Within rev-vdW-DF2, SbBN2 (P-3m1) is found to have a calculated bandgap energy of 1.6 eV.
HfSn3O6 (P4/mmm) was studied in PBEsol, where its calculated bandgap energy equals 1.7 eV.
Cu2CdSnO4 (P-3m1) (+1.5% biaxial strain in the (0001) plane) was studied in HSE06, where its calculated bandgap energy equals 0.0 eV.
Within PBEsol, PbNi2O3 (Cmmm) (at 6 GPa) is found to have a calculated bandgap energy of 0.0 eV.
Within GW (G0W0 from PBE), SiZrO4 (I-4m2) (-3.6% biaxial strain in the (001) plane) is found to have a calculated bandgap energy of 5.2 eV. In experiments on unstrained SiZrO4 (amorphous), the band gap is 6.0 eV.
CoNiAl2 (Pmm2) was studied in PBE, where its calculated bandgap energy equals 0.0 eV.
Ga2LuAlO6 (R3) (+1% uniaxial strain along [0001]) was studied in PBE, where its calculated bandgap energy equals 3.2 eV.
ordered Mg0.5Zn0.5SiO3 (Cm) (+1.5% biaxial strain in the (100) plane, other dimensions held) was studied in PBE0@PBE, where its calculated bandgap energy equals 6.2 eV.
Ge5Sn3 (P3m1) was studied in BLYP+SOC, where its calculated bandgap energy equals 0.0 eV.
Within PBEsol, IrRhCu6 (P-6m2) (+1.6% biaxial strain in the (0001) plane) is found to have a calculated bandgap energy of 0.0 eV.
ordered Hg0.25Zn0.75S0.75Se0.25 (P3m1) was studied in HSE06, where its calculated bandgap energy equals 1.8 eV.
Within HSE06, Si2GeO6 (C2) is found to have a calculated bandgap energy of 6.7 eV.
AlB2-type yttrium diboride (P6/mmm) (+1.5% uniaxial strain along [1-100]) was studied in PBEsol, where its calculated bandgap energy equals 0.0 eV. Experimentally, unstrained YB2 (P6/mmm) has a band gap of 0 eV (metallic, no gap).
tetragonal hafnium dioxide (+2% uniaxial strain along [001], other dimensions held) was studied in HSE06@PBE, where its calculated bandgap energy equals 6.5 eV. Measurements on HfO2 (phase not stated) find a band gap of 5.6 eV (approximate, gate dielectric).
anti-CdCl2-type Cs2O (R-3m) (+2% biaxial strain in the (0001) plane) was studied in LDA, where its calculated bandgap energy equals 0.7 eV. As measured, unstrained Cs2O (R-3m) has a band gap of 2.0 eV.
wurtzite AlSb (P63mc) (-2.4% biaxial strain in the (0001) plane) was studied in GW (G0W0 from LDA), where its calculated bandgap energy equals 1.3 eV. As measured, unstrained AlSb (F-43m) has a band gap of 1.6 eV.
Within PBEsol, TiMo2Al (Fm-3m) (on the lattice of TiRu2Al) is found to have a calculated bandgap energy of 0.0 eV.
Within PBEsol, an isolated sheet of carbon (-1.6% biaxial strain in its plane) is found to have a calculated bandgap energy of 0.0 eV.
Within GW (G0W0 from PBEsol), GaAlN2 (R3m) is found to have a calculated bandgap energy of 3.9 eV.
CsMnAs2Te7 (C2) was studied in HSE06, where its calculated bandgap energy equals 0.0 eV.
Cr2WMoN4 (Pmm2) (+0.75% biaxial strain in the (001) plane) was studied in PBEsol, where its calculated bandgap energy equals 0.0 eV.
ordered Sn0.5Ge0.5 (Imm2) (+2% biaxial strain in the (010) plane, other dimensions held) was studied in LDA, where its calculated bandgap energy equals 0.0 eV.
Within GW (G0W0 from PBE), Cd3SeTe2 (P3m1) is found to have a calculated bandgap energy of 0.8 eV.
B3NPAs (P3m1) was studied in PBEsol+SOC, where its calculated bandgap energy equals 0.0 eV.
Within PBEsol, ordered PbZr0.5Ti0.5O3 (Pmm2) (+1.2% biaxial strain in the (001) plane) is found to have a calculated bandgap energy of 2.2 eV.
indium bismuthide (Pmmn) was studied in r²SCAN+D4, where its calculated bandgap energy equals 0.0 eV.
InGaSe2 (P-6m2) was studied in revPBE+D3(BJ), where its calculated bandgap energy equals 0.5 eV.
Nb3AlCN3 (Pmm2) was studied in PBE, where its calculated bandgap energy equals 0.0 eV.
Within HSE06, cubic indium(III) nitride is found to have a calculated bandgap energy of 0.4 eV. Measurements on InN (F-43m) find a band gap of 0.61 eV (zincblende, direct).
Within PBE, Ni8CN (Fm-3m) is found to have a calculated bandgap energy of 0.0 eV.
beta-lithium antimonide was studied in GW (G0W0 from PBEsol), where its calculated bandgap energy equals 1.3 eV. Measurements on Li3Sb (Fm-3m) find a band gap of 1.25 eV (β).
dinickel germanide (P6_3/mmc) (on the lattice of Ni2In) was studied in rev-vdW-DF2, where its calculated bandgap energy equals 0.0 eV.